Computed values

a (110)-oriented half-Heusler TiPtGe surface in No. 216 (4.2 Å film) was studied in DFT (PBE), where its mean nearest-neighbour distance equals 2.481 Å, its film thickness measured between the outermost atomic centers equals 2.322 Å and its shortest interatomic distance equals 2.416 Å.

YLu$_{2}$ScO$_{6}$ in No. 146 was studied in DFT (PBEsol), where its static k value equals 16.

PtRuPd$_{2}$Ni$_{2}$Si$_{3}$ in No. 38 was studied in DFT (r2SCAN) (remark: doubtful: it includes the strain energy of another functional's geometry), where its heat of formation equals -0.6 eV per atom.

Within DFT (PBEsol), a neutral O-site vacancy (site 3 of 6) in In$_{2}$AlGaO$_{6}$ in No. 8 (30-atom cell) is found to have a calculated largest spacing between adjacent energy levels near the Fermi level of 1.554 eV and a calculated gap between the highest occupied and lowest unoccupied levels of 1.554 eV.

A (11-20) slab of CsICl$_{2}$ (caesium dichloroiodide) in No. 166 (6.0 Å film) was studied in DFT-LDA, where its electron affinity equals 3.9 eV.

Within PBE+D4, a sheet of hexagonal gallium(II) telluride in No. 194 (2 layers) is found to have a calculated lowest direct band-gap energy E$_{dir}$ of 1.332 eV. In experiments on GaTe (P63/mmc), the smallest direct gap is 1.45 eV (film, optical transmission).

Si-site As in alpha-strontium disilicide (1 in 16) was studied in DFT (PBEsol), where its energy of substitution equals -0.1 eV.

Within DFT (r2SCAN), A15 niobium-germanium (remark: doubtful) is found to have a DOS near E$_{F}$ (about ±0.4 eV) of 0.970 states/eV per atom.